DFT results

[DFT-LDA] S₂Se₂Sn₇Te₃ (space group R3̄m), on the lattice of Pb7S2Se2Te3: theoretical bandgap = 0.00 eV
[OFR2] Ca₂SSe (space group P4/mmm): theoretical bandgap = 2.33 eV
[hybrid DFT (HSE06)] Ba₃Lu₂O₇ (space group I4/mmm), -1% biaxial strain in the (110) plane: theoretical bandgap = 0.00 eV
[PBEsol+D3(BJ)] AsBaK (space group F4̄3m): theoretical bandgap = 0.84 eV
[DD-RSH-CAM+SOC] orthorhombic bismuth sulfide: theoretical bandgap = 1.47 eV [experimental value: band gap 1.3 eV (orthorhombic)]
[DFT (r2SCAN)] MnO₆SeSr₂ (space group I4/m) (remark: not the ground state; doubtful: the gap is so narrow that the bands may be crossed or inverted): theoretical bandgap = 0.03 eV
[MS2] NScSnZr (space group P6₃mc): theoretical bandgap = 0.00 eV
[hybrid DFT (HSE06)] Ga2S2Te (space group Cc), +3% uniaxial strain along [100]: theoretical bandgap = 2.67 eV
[DD-r2SCANH] O₄Y₂Zn (space group Fd3̄m): theoretical bandgap = 5.47 eV
[hybrid DFT (HSE06)] Na₃S₂SbSe₂ (space group Fmm2): theoretical bandgap = 2.56 eV
[r2SCAN+SOC] Bi₂Ca₃In₆Sb (space group C2/m): theoretical bandgap = 0.00 eV
[M05-2X] chalcopyrite copper gallium diselenide: theoretical bandgap = 4.19 eV [experimental value: band gap 1.7 eV (chalcopyrite, direct)]
[hybrid DFT (HSE06)] AlCu₄GaS₆ (space group Cm), +2.4% biaxial strain in the (001) plane: theoretical bandgap = 0.00 eV
[sX-LDA] Be5Se2Te3 (space group I-4m2): theoretical bandgap = 2.22 eV
[DD-r2SCANH] lithium barium orthosilicate (space group I4̄2m): theoretical bandgap = 8.23 eV
[hybrid DFT (HSE06)] chalcopyrite lithium aluminum telluride: theoretical bandgap = 3.14 eV
[hybrid DFT (HSE06)] Cu₂MgSeSiTe₃ (space group Cm): theoretical bandgap = 1.65 eV
[DD-r2SCANH] Be₂SSe (space group P4̄m2), at 3 GPa: theoretical bandgap = 3.87 eV
[rVV10] MnSe2 (space group P63/mmc), on the lattice of VSe2: theoretical bandgap = 0.00 eV
[optB88-vdW] Hf₂Se₄Te₂W (space group P3m1): theoretical bandgap = 0.00 eV
[rVV10] Bi₃O₂S₃ (space group I4/mmm), +1.5% uniaxial strain along [100]: theoretical bandgap = 0.18 eV
[DD-r2SCANH] PbCdO2 (space group Pnma), at 8 GPa: theoretical bandgap = 2.46 eV
[ωB97X] BaBrO (space group C2/m): theoretical bandgap = 9.33 eV
[hybrid DFT (HSE06)] CdMg₂O₈Sn₂Zn (space group Imm2): theoretical bandgap = 3.48 eV